Computed values

1. famatinite Cu3SbS4 in I-42m, +0.8% biaxial strain in the (100) plane: TM N(E) within ~0.2 eV of EF 0.173 states/eV per atom
2. AuCu2Se4V in P-42m: HISS+SOC c13 17.51 GPa, c33 74.29 GPa, c44 15.44 GPa, ν (Hill average) 0.262, longitudinal wave velocity of the polycrystalline aggregate 3.137 km s⁻¹, polycrystalline transverse sound velocity 1.782 km s⁻¹
3. Al2C2Sr in P-3m1, biaxially strained by +0.5% in the (0001) plane: r2SCAN meta-GGA unit-cell edge length a 3.536 angstrom, c lattice constant 6.576 angstrom, density ρ 3.862 g/cm^3, mean distance to the closest neighbouring atom 2.246 angstrom, minimum first-shell distance around C 2.096 angstrom, longest center-to-vertex distance in the C coordination polyhedron 2.134 angstrom
4. C2ORbS5Sc in P1: r2SCAN meta-GGA density ρ 2.447 g/cm^3, mean distance to the closest neighbouring atom 1.797 angstrom, unit-cell edge length a 5.652 angstrom, lattice constant b 5.765 angstrom, c lattice constant 8.160 angstrom, average O nearest-neighbor distance 1.263 angstrom
5. WCl3 in R-3c: HSE06 hybrid DFT (remark: doubtful: a missing or small moment may come from starting with too little spin, or none) calculated VBM–CBM gap 0.0 eV
6. BaClF in P4/nmm: HSE06 hybrid DFT atomic volume 24 Å^3/atom; vs expt.: volume = 23.25 Å³/atom (diffraction)
7. SnTe4Ti in P2/m, at 1.5 gigapascals: r2SCAN+D3(BJ) lowest zone-center optical phonon frequency (negative if imaginary) 49.35 cm⁻¹
8. HfSeH2 in R3m: TM effective mass of electrons 0.31 m_0
9. CCsFO3Pb in P-6m2, biaxially strained by +1.5% in the (0001) plane: r2SCAN meta-GGA (remark: without LO-TO splitting) highest optical phonon frequency at Γ 1416 cm⁻¹; vs expt.: unstrained CCsFO3Pb (P-6m2): highest zone-centre phonon = 1407 cm⁻¹ (vibrational spectroscopy)
10. BaNb2O6 (barium metaniobate) in C2/m: r2SCAN meta-GGA unit-cell edge length a 9.912 angstrom, lattice constant b 3.910 angstrom, c lattice constant 7.852 angstrom, density ρ 4.929 g/cm^3, mean distance to the closest neighbouring atom 1.959 angstrom, lattice parameter β (conventional cell) 111.9 deg; vs expt.: BaNb2O6 (phase not stated): density = 5.44 g/cm³
11. FePtNi2 in F222: r2SCAN meta-GGA unit-cell edge length a 5.186 angstrom, lattice constant b 5.187 angstrom, c lattice constant 7.285 angstrom, density ρ 12.48 g/cm^3, mean distance to the closest neighbouring atom 2.584 angstrom, mean bond length at the Fe site for 12-fold coordination 2.587 angstrom
12. CuHg7 in Fmmm: r2SCAN meta-GGA N(E) within ~0.2 eV of EF 0.338 states/eV per atom
13. wurtzite aluminum phosphide, at 6 gigapascals: DFT (PBEsol) (remark: without LO-TO splitting) highest optical phonon frequency at Γ 467 cm⁻¹
14. B2BaMgO5 in C2: SevenNet-0+D3(BJ) (machine-learned potential) E_f -2.8 eV/atom
15. GaMg2O6Pt in R3: HSE06 hybrid DFT E_f -1.6 eV/atom
16. Si2ZrTiO8 in Cmm2: DFT (PBEsol) atomic volume 10 Å^3/atom
17. Ti4Fe in I4/m: PET-OMat-S (machine-learned potential) atomic volume 15 Å^3/atom
18. AuInTi in F-43m: WC effective mass of electrons 0.57 m_0
19. Hg3Te5Zn2 in I-4m2: HSE06 hybrid DFT E_f -0.4 eV/atom
20. In4MgO8Zn in R3m: DFT (PBEsol) E_f -1.7 eV/atom
21. AsSeTlZn in R3m, keeping the ZnInAsSe lattice: r2SCAN meta-GGA mean distance to the closest neighbouring atom 2.488 angstrom, Tl-site bond length averaged over the 4 nearest neighbours 2.627 angstrom
22. F2LaTe2Y in P2/m: DFT (PBEsol) polycrystalline transverse sound velocity 1.710 km s⁻¹, Debye temperature (elastic) 194.5 K
23. GaNi4Y in Cmmm: HSE06 hybrid DFT lowest zone-center optical phonon frequency (negative if imaginary) 102.9 cm⁻¹
24. Cd3Hg2Zn2S7 in R3m: r2SCAN meta-GGA E_f -0.7 eV/atom
25. NbSi8Ti3 in Cm: r2SCAN meta-GGA mean bond length at the Nb site for 10-fold coordination 2.689 angstrom, mean bond length at the Ti site for 10-fold coordination 2.661 angstrom
26. GaAlN2 in R3m, +1% uniaxial strain along [11-20]: r2SCAN meta-GGA average lateral strain -0.244 %
27. AlInSb2 in P-4m2: r2SCAN meta-GGA atomic volume 32 Å^3/atom
28. As3Ga5N2 in Imm2, keeping the Ga5N2P3 lattice: r2SCAN meta-GGA mean distance to the closest neighbouring atom 2.101 angstrom, As-site bond length averaged over the 4 nearest neighbours 2.347 angstrom
29. CSi7Sn2 in R3m, biaxially strained by -1.5% in the (0001) plane: OFR2 N(E) within ~0.2 eV of EF 0.111 states/eV per atom
30. AlGeIn3O8 in Cm, keeping the AlGa3GeO8 lattice: r2SCAN meta-GGA mean distance to the closest neighbouring atom 1.889 angstrom, mean first-shell distance ⟨R⟩ for the In site 2.051 angstrom
31. Hg3STe2 in Imm2: PET-OMAD-S (machine-learned potential) atomic volume 31 Å^3/atom
32. Au5Al in Cmmm: EAM (force field) VRH shear modulus G 25.93 GPa, VRH-averaged elastic modulus E 73.38 GPa, ν (Hill average) 0.415, longitudinal wave velocity of the polycrystalline aggregate 3.288 km s⁻¹, polycrystalline transverse sound velocity 1.255 km s⁻¹, Debye temperature (elastic) 164.8 K